Formula & Space group & Case & Functional & Result & expt. \\
\hline
Hf4PdGa & P4/mcc & In substituting for Pd, 1 in 4 & HSE06 & D(E) averaged from about 0.4 eV below to about 0.4 eV above E$_{F}$ 0.766 states/eV per atom & - \\
Mo$_{7}$Ta & P4/mmm & neutral molybdenum-site vacancy (V$_{Mo}$) (site 4 of 4), simulation box of 32 atoms & r2SCAN+SOC & D(E) averaged from about 0.4 eV below to about 0.4 eV above E$_{F}$ 0.552 states/eV per atom & - \\
HfSc$_{3}$C$_{2}$S$_{2}$ & P3m1 & neutral carbon-site vacancy (V$_{C}$) (next to 3 Hf and 3 Sc), simulation box of 32 atoms & HSE06 & D(E) averaged from about 0.4 eV below to about 0.4 eV above E$_{F}$ 0.226 states/eV per atom & - \\
A15 AlMo$_{3}$ & Pm$\bar{3}$n & iron substitutional on molybdenum (Fe$_{Mo}$), 16.7% Fe substitution & LAK & D(E) averaged from about 0.4 eV below to about 0.4 eV above E$_{F}$ 0.616 states/eV per atom & - \\
Co$_{10}$HfLa & Pmmm & neutral cobalt-site vacancy (V$_{Co}$) (site 3 of 5), simulation box of 24 atoms & PBEsol & D(E) averaged from about 0.4 eV below to about 0.4 eV above E$_{F}$ 1.337 states/eV per atom; spin polarisation in the vicinity of the Fermi level -57.92 %; net spin magnetization integrated over the cell 24.37 μ_B; largest atomic spin magnetic moment 1.473 μ_B & - \\
ZnAu$_{2}$Sc & Fm$\bar{3}$m & yttrium substitutional on scandium (Y$_{Sc}$), site fraction 1/8 & r²SCAN & D(E) averaged from about 0.4 eV below to about 0.4 eV above E$_{F}$ 0.448 states/eV per atom & - \\
BiLa$_{3}$O & R$\bar{3}$m & - & PBEsol & D(E) averaged from about 0.4 eV below to about 0.4 eV above E$_{F}$ 1.038 states/eV per atom & - \\
ordered Si$_{0.5}$Sn$_{0.375}$Ge$_{0.125}$ & P$\bar{4}$3m & - & PBEsol & D(E) averaged from about 0.4 eV below to about 0.4 eV above E$_{F}$ 0.038 states/eV per atom & - \\
FeB & Pnma & - & r²SCAN & D(E) averaged from about 0.4 eV below to about 0.4 eV above E$_{F}$ 0.600 states/eV per atom; spin polarisation in the vicinity of the Fermi level -35.44 %; largest atomic spin magnetic moment 1.894 μ_B & ordered moment 1.1 μB (for Fe, 4 K, magnetisation) \\
Sn$_{5}$Ge$_{6}$C & Cm & neutral carbon self-interstitial (C$_{i}$), simulation box of 36 atoms & BEEF-vdW & D(E) averaged from about 0.4 eV below to about 0.4 eV above E$_{F}$ 0.126 states/eV per atom & - \\
Pt9AlSn2 & P4/mmm & neutral Sn vacancy, 24-atom cell & PBEsol & D(E) averaged from about 0.4 eV below to about 0.4 eV above E$_{F}$ 0.623 states/eV per atom & - \\
AgNi$_{6}$S$_{8}$ & R$\bar{3}$ & neutral sulfur self-interstitial (S$_{i}$), simulation box of 30 atoms & SOGGA & D(E) averaged from about 0.4 eV below to about 0.4 eV above E$_{F}$ 0.574 states/eV per atom & - \\